Simulation summary

Within GFN1-xTB (tight binding), ordered Si₀.₅Ge₀.₅ (space group Pmma, orthorhombic) is found to have a shear modulus (VRH average) of 39.00 GPa, a Young's modulus E in the Hill approximation of 100.2 GPa, a Hill-averaged Poisson ratio of 0.284, an empirical Vickers hardness estimate of 5.890 GPa, a polycrystalline longitudinal elastic wave velocity vl of 5.976 km/s and a transverse acoustic velocity vT in polycrystalline form of 3.283 km/s. Within DFT (LDA), In₄TeSe₂S (space group P3m1, trigonal) is found to have a shear modulus (VRH average) of 14.92 GPa, a Young's modulus E in the Hill approximation of 38.32 GPa, a stiffness matrix element C11 of 68.09 GPa, a stiffness matrix element C12 of 22.10 GPa, a stiffness matrix element C13 of 15.45 GPa and a stiffness matrix element C33 of 37.53 GPa. As measured, InAs (F-43m) has a shear modulus of 29.5 GPa (isotropic average of measured elastic constants), a Young's modulus of 76 GPa (polycrystal), a Poisson's ratio of 0.3, a longitudinal speed of sound of 4.35 km/s and a transverse speed of sound of 2.35 km/s. Within PET-OMat-S (machine-learned potential), NaCl-type indium arsenide is found to have a shear modulus (VRH average) of 17.97 GPa, a Young's modulus E in the Hill approximation of 49.30 GPa, an energy relative to zinc blende of 200.2 meV per atom, a Hill-averaged Poisson ratio of 0.372, a polycrystalline longitudinal elastic wave velocity vl of 3.645 km/s and a transverse acoustic velocity vT in polycrystalline form of 1.646 km/s. Within PET-OMat-S (machine-learned potential), CoPdSi₂ (space group P2₁/m, monoclinic) is found to have a shear modulus (VRH average) of 67.79 GPa and a Young's modulus E in the Hill approximation of 179.2 GPa. MnKRbF₄ (space group I4mm, tetragonal) was studied in SevenNet-0+D3(BJ) (machine-learned potential), where its shear modulus (VRH average) equals 18.78 GPa, its Young's modulus E in the Hill approximation equals 48.56 GPa, its stiffness matrix element C11 equals 73.63 GPa, its stiffness matrix element C12 equals 18.98 GPa, its stiffness matrix element C13 equals 23.40 GPa and its stiffness matrix element C33 equals 72.81 GPa. ordered In₀.₇₅Ga₀.₂₅P (space group P4̄3m, cubic) was studied in PET-OMat-S (machine-learned potential), where its shear modulus (VRH average) equals 33.65 GPa, its Young's modulus E in the Hill approximation equals 85.58 GPa, its stiffness matrix element C11 equals 92.21 GPa, its stiffness matrix element C12 equals 47.58 GPa, its stiffness matrix element C44 equals 44.32 GPa and its Hill-averaged Poisson ratio equals 0.272. BiSrO₂Br (space group Cmcm, orthorhombic) was studied in r2SCAN+SOC, where its shear modulus (VRH average) equals 22.18 GPa, its Young's modulus E in the Hill approximation equals 56.76 GPa, its Hill-averaged Poisson ratio equals 0.280, its polycrystalline longitudinal elastic wave velocity vl equals 3.370 km/s, its transverse acoustic velocity vT in polycrystalline form equals 1.864 km/s and its Debye temperature from elastic constants equals 223.2 K. TiZrMg₂O₆ (space group P4/mmm, tetragonal) was studied in DFT-PBE, where its shear modulus (VRH average) equals 74.16 GPa, its Young's modulus E in the Hill approximation equals 193.8 GPa, its stiffness matrix element C11 equals 263.6 GPa, its stiffness matrix element C12 equals 154.8 GPa and its stiffness matrix element C13 equals 87.51 GPa. AlGa₂PAs₂ (space group I4̄m2, tetragonal) was studied in PET-MAD-S 1.6 (machine-learned potential), where its shear modulus (VRH average) equals 42.58 GPa, its Young's modulus E in the Hill approximation equals 106.1 GPa, its stiffness matrix element C11 equals 134.9 GPa, its stiffness matrix element C12 equals 22.98 GPa, its stiffness matrix element C13 equals 50.12 GPa and its stiffness matrix element C33 equals 108.9 GPa. GeTiO3 (space group Pm-3m) (at 3 GPa) was studied in MACE-MPA-0 (machine-learned potential), where its shear modulus (VRH average) equals 60.82 GPa, its Young's modulus E in the Hill approximation equals 163.2 GPa, its stiffness matrix element C11 equals 297.8 GPa, its stiffness matrix element C12 equals 108.2 GPa and its stiffness matrix element C44 equals 44.84 GPa. When InSb (F-43m) is measured, the shear modulus is 24.2 GPa (zincblende, isotropic polycrystal average), the Young's modulus is 61.9 GPa (zincblende, isotropic polycrystal average), the C11 is 67.2 GPa (ZnS type, single crystal, adiabatic), the C12 is 37.88 GPa (single crystal, 0 K, ultrasonic pulses), the C44 is 30.2 GPa (cubic, single crystal, 298 K) and the Poisson's ratio is 0.27 (sphalerite). zinc-blende InSb (space group F-43m) was studied in PET-OMAD-S (machine-learned potential), where its shear modulus (VRH average) equals 23.45 GPa, its Young's modulus E in the Hill approximation equals 60.60 GPa, its stiffness matrix element C11 equals 69.50 GPa, its stiffness matrix element C12 equals 38.18 GPa, its stiffness matrix element C44 equals 30.73 GPa and its Hill-averaged Poisson ratio equals 0.292. Within CHGNet 0.3.0 (machine-learned potential), Cd₂BaSb₂ (space group P3̄m1, trigonal) is found to have a shear modulus (VRH average) of 0.65 GPa, a Young's modulus E in the Hill approximation of 1.92 GPa, a stiffness matrix element C11 of 24.54 GPa, a stiffness matrix element C12 of 23.12 GPa, a stiffness matrix element C13 of 16.32 GPa and a stiffness matrix element C33 of 13.31 GPa. Measurements on HgSe (F-43m) find a shear modulus of 14.8 GPa (isotropic average of measured elastic constants), a C11 of 61 GPa (300 K), a C12 of 43.1 GPa (single crystal, 298 K), a C44 of 22 GPa (cubic) and a Poisson's ratio of 0.361 (isotropic average of measured elastic constants). Within DFT-PBEsol, tiemannite (mercury selenide) is found to have a shear modulus (VRH average) of 14.17 GPa, a Young's modulus E in the Hill approximation of 38.93 GPa, a stiffness matrix element C11 of 61.17 GPa, a stiffness matrix element C12 of 46.64 GPa, a stiffness matrix element C44 of 22.10 GPa and a Hill-averaged Poisson ratio of 0.374. Al₃PAs₂ (space group P3m1, trigonal) was studied in MACE-MPA-0 (machine-learned potential), where its shear modulus (VRH average) equals 37.59 GPa, its Young's modulus E in the Hill approximation equals 98.77 GPa, its stiffness matrix element C11 equals 147.1 GPa, its stiffness matrix element C12 equals 63.33 GPa, its stiffness matrix element C13 equals 54.33 GPa and its stiffness matrix element C33 equals 157.1 GPa. In experiments on Co (Fm-3m), the Young's modulus is 199.7 GPa (β (fcc), 298 K), the C11 is 225 GPa (298 K), the C12 is 160 GPa (298 K), the C44 is 92 GPa (298 K) and the Poisson's ratio is 0.337 (β (fcc), 298 K). In experiments on Co (P63/mmc), the shear modulus is 76.5 GPa. Co (space group Fm-3m) was studied in CHGNet 0.3.0 (machine-learned potential), where its shear modulus (VRH average) equals 45.80 GPa, its Young's modulus E in the Hill approximation equals 122.0 GPa, its stiffness matrix element C11 equals 146.2 GPa, its stiffness matrix element C12 equals 108.3 GPa, its stiffness matrix element C44 equals 81.54 GPa and its Hill-averaged Poisson ratio equals 0.332. Within SevenNet-0 (machine-learned potential), Sc2AlBiO6 (space group R3) is found to have a shear modulus (VRH average) of 60.88 GPa, a Young's modulus E in the Hill approximation of 161.2 GPa, a stiffness matrix element C11 of 254.5 GPa, a stiffness matrix element C12 of 127.3 GPa, a stiffness matrix element C13 of 104.1 GPa and a stiffness matrix element C33 of 204.8 GPa.